Calculated properties

Calculations on CdCl2-type NiCl2 (R-3m) with r²SCAN+rVV10 yield a max. atomic spin moment m_s of 1.559 Bohr magnetons. Measurements on it find an ordered moment of 2.11 μB (for Ni).
Calculations on PtPd3GeSi3 (Pm) with MACE-MPA-0 (machine-learned potential) yield a wavenumber of the lowest-lying optical phonon at the Brillouin zone centre (negative if imaginary) of 62.86 cm-1.
With DFT-PBE, we obtain for ordered BaZr0.5Ti0.5O3 (Pmm2) (under biaxial strain of +1% in the (010) plane) (remark: doubtful) a hole conductivity effective mass (directional harmonic mean) of 1.394 m₀.
Calculations on 3C-SiC with PBE0@PBE yield a calculated smallest valence-to-conduction band gap at the same k-point of 6.393 eV. As measured, SiC (F-43m) has a smallest direct gap of 6.0 eV (cubic, 300 K).
With DFT-PBEsol, we obtain for VTi3Si2Ge2 (Pmmm) a wavenumber of the lowest-lying optical phonon at the Brillouin zone centre (negative if imaginary) of 52.65 cm-1.
Calculations on ordered AlSb0.25P0.75 (P-43m) (ε_[001] = -1%, uniaxial) with DFT-PBEsol yield a strain energy of 0.506 meV per atom and a uniaxial stress (+ tensile, − compressive) of -0.728 GPa.
With DFT-PBEsol, we obtain for MnFe2 (Cmme) (+2.4% biaxial strain in the (100) plane, other dimensions held) a DOS near E_F (about ±0.2 eV) of 1.253 states/eV per atom, a spin polarization near the Fermi level of 49.17 %, a max. atomic spin moment m_s of 2.268 Bohr magnetons, a strain energy of 17.66 meV per atom and an average of the two in-plane principal stresses (tension taken as positive) of 10.45 GPa.
Calculations on Cd2V2O7 (C2/m) (-1.2% biaxial strain in the (001) plane) with DFT-PBE yield a volume of 14.5 Å³ per atom. Measurements on unstrained Cd2V2O7 (P-1) find a volume of 12.79 Å³/atom (296 K, diffraction).
Calculations on Mn5CuSe6 (R-3) with MACE-MPA-0 (machine-learned potential) (remark: not the ground state) yield a c44 of 17.28 GPa, a ν (Hill average) of 0.346, a polycrystalline longitudinal elastic wave velocity v_l of 3.790 km/s, a v_t (polycrystal) of 1.837 km/s and a Debye temperature derived from elastic moduli of 227.8 K.
With rSCAN, we obtain for HfPtSSe3 (P3m1) ([11-20], [0001] shear strain component = +4.5%) (remark: doubtful: the gap is so narrow that the bands may be crossed or inverted) a calculated smallest valence-to-conduction band gap at the same k-point of 1.018 eV.
With HSE06@PBE, we obtain for InS (P63/mmc) (started as P63/mmc) a calculated electronic band gap of 1.55 eV. In experiments on InS (Pnnm), the band gap is 1.9 eV (single crystal, 300 K, optical measurements).
With DFT (LDA), we obtain for ordered SnTe0.5S0.5 (P4/mmm) (remark: without LO-TO splitting) a maximum zone-center phonon frequency (no LO-TO splitting) of 106 cm-1.
With MACE-MPA-0 (machine-learned potential), we obtain for a sheet of ordered W0.75Mo0.25S2 (in-plane uniaxial ε = +1%, ⊥ shortest lattice translation) a strain energy of 1.249 meV per atom and a uniaxial stress as force per unit width (positive for tension) of 1.354 N/m.
With DFT-PBE, we obtain for hexagonal Ag2O (P-3m1) (+2% uniaxial strain along [11-20]) an a of 3.200 angstrom, a lattice parameter c of 4.948 angstrom, a crystallographic density D_x of 8.662 g/cm³, a ⟨d_NN⟩ of 2.338 angstrom, a distance from silver to the closest atom in its first coordination shell of 2.338 angstrom and a maximum first-shell bond length around silver of 2.347 angstrom. Measurements on Ag2O (CdI2 type (C6), P-3m1) find a = 3.072, c = 4.941 Å (high-pressure phase). Measurements on unstrained Ag2O (cubic, Pn-3m) find a density of 7.22 g/cm³ (298 K).
Calculations on Fe3Ni5 (Pmm2) with TPSS yield a DOS near E_F (about ±0.2 eV) of 0.952 states/eV per atom, a spin polarization near the Fermi level of -64.94 % and a max. atomic spin moment m_s of 2.721 Bohr magnetons.
Calculations on InSb (F-43m) (using the GaSb cell parameters) with DFT-r2SCAN yield a ν (Hill average) of 0.412, a polycrystalline longitudinal elastic wave velocity v_l of 4.343 km/s, a v_t (polycrystal) of 1.676 km/s and a Debye temperature derived from elastic moduli of 184.6 K. Experiment gives unstrained InSb (sphalerite, F-43m) a Poisson's ratio of 0.27. Experiment gives unstrained InSb (zincblende, F-43m) a Debye temperature of 203 K (300 K).
With DFT (LDA), we obtain for Hf3VCN3 (I4mm) (on the lattice of Hf3ZrCN3) a DOS near E_F (about ±0.2 eV) of 0.477 states/eV per atom.
Calculations on CsBr2F (P4/mmm) with PET-MAD-S 1.6 (machine-learned potential) (remark: without LO-TO splitting) yield a maximum zone-center phonon frequency (no LO-TO splitting) of 287 cm-1.
Calculations on a sheet of WMo2ReS8 with DFT-PBE yield an a of 3.180 angstrom, a unit cell dimension b of 11.16 angstrom, a ⟨d_NN⟩ of 2.397 angstrom, a thickness excluding van der Waals radii of 3.159 angstrom, a distance from molybdenum to the closest atom in its first coordination shell of 2.395 angstrom and a maximum first-shell bond length around molybdenum of 2.467 angstrom.
With DFT-PBEsol, we obtain for LaYAl2O6 (I-42m) (under biaxial strain of +1% in the (100) plane) a lattice parameter c of 7.613 angstrom, a crystallographic density D_x of 5.939 g/cm³, a ⟨d_NN⟩ of 2.002 angstrom, a distance from oxygen to the closest atom in its first coordination shell of 1.898 angstrom, a maximum first-shell bond length around oxygen of 1.909 angstrom and a perpendicular strain ε_⊥ along the (100) normal of -0.628 %.
With PET-OMat-S (machine-learned potential), we obtain for ScPb2TaO6 (Amm2) (+1% biaxial strain in the (001) plane) a strain energy of 2.127 meV per atom and an average of the two in-plane principal stresses (tension taken as positive) of 2.367 GPa.
With DFT-PBE, we obtain for Bi2Te (P-3m1) (under biaxial strain of +1.5% in the (0001) plane) a perpendicular strain ε_⊥ along the (0001) normal of -1.859 %.
With PET-MAD-S 1.6 (machine-learned potential), we obtain for HfZr2NbSi4 (Pmmm) a formation energy of -0.46 eV atom⁻¹.
With PET-OMat-S (machine-learned potential), we obtain for CdCuO2 (P-4m2) (remark: without LO-TO splitting) a maximum zone-center phonon frequency (no LO-TO splitting) of 517 cm-1.
Calculations on Sc2GeSiO7 (Cm) (-0.8% biaxial strain in the (001) plane) with DFT-PBEsol yield an electron effective mass of 2.31 m₀.
Calculations on NbMoN2 (P-3m1) (under biaxial strain of +2% in the (0001) plane) with DFT-r2SCAN yield a DOS near E_F (about ±0.2 eV) of 0.411 states/eV per atom, a Fermi velocity averaged over the Fermi surface of 5.678 10⁵ m/s, a strain energy of 16.31 meV per atom and an average of the two in-plane principal stresses (tension taken as positive) of 12.25 GPa.
With DFT-r2SCAN, we obtain for SnGeSi2O8 (Imm2) an electron effective mass of 0.33 m₀.
With PET-OMat-S (machine-learned potential), we obtain for Sn2Sb2Se5 (Cm) (under biaxial strain of +0.8% in the (001) plane) a strain energy of 0.829 meV per atom and an average of the two in-plane principal stresses (tension taken as positive) of 0.572 GPa.
With vdW-DF2, we obtain for monoclinic BaBiO3 (C2/m) (remark: doubtful) a DOS near E_F (about ±0.2 eV) of 0.132 states/eV per atom.
Calculations on L10 NiFe (P4/mmm) with EAM (force field) yield a wavenumber of the lowest-lying optical phonon at the Brillouin zone centre (negative if imaginary) of 200.0 cm-1.
With HSEsol, we obtain for ordered Cd0.4Zn0.6Se0.8Te0.2 (Imm2) (under biaxial strain of -3% in the (001) plane) a calculated smallest valence-to-conduction band gap at the same k-point of 1.185 eV.
With PET-MAD-S 1.6 (machine-learned potential), we obtain for ordered Si3.5Ge1.5C2 (R3m) (under biaxial strain of -0.75% in the (0001) plane) a volume of 14.1 Å³ per atom.